CaYCu2Ge2 (P-3m1) / HSEsol / calculated E_g: 0.00 eV
tetragonal hafnium oxide / DFT-HSE06 / calculated E_g: 6.33 eV; vs lab value: HfO2 (phase not stated): band gap = 6.0 eV (gate oxide)
Cd5MgSSe5 (R3) / r2SCAN0 / calculated E_g: 2.99 eV
wurtzite-derived Mg2PN3 / r2SCAN+D3(BJ) / calculated E_g: 4.41 eV; vs lab value: band gap = 5.0 eV (powder, diffuse reflectance)
Hg3ZnS4 (I-42m) / revM06 / calculated E_g: 2.35 eV
La2O2Te (I4/mmm) / LDA (VWN) / calculated E_g: 1.94 eV
Ga2AlIn2Sb5 (R3m) / HISS / calculated E_g: 0.85 eV
Ti8PbGe3 (Imm2), at p = 7.5 GPa / DFT-PBEsol / calculated E_g: 0.00 eV
VWCo2Sb2 (P-4m2) / TM / calculated E_g: 0.00 eV
Ga2Si4O11 (P-1) / sX-LDA / calculated E_g: 5.27 eV
LuRu2P2 (I4/mmm) / DFT-PBEsol / calculated E_g: 0.00 eV
Na2TaSBr5 (I4mm) / DFT-HSE06 / calculated E_g: 2.61 eV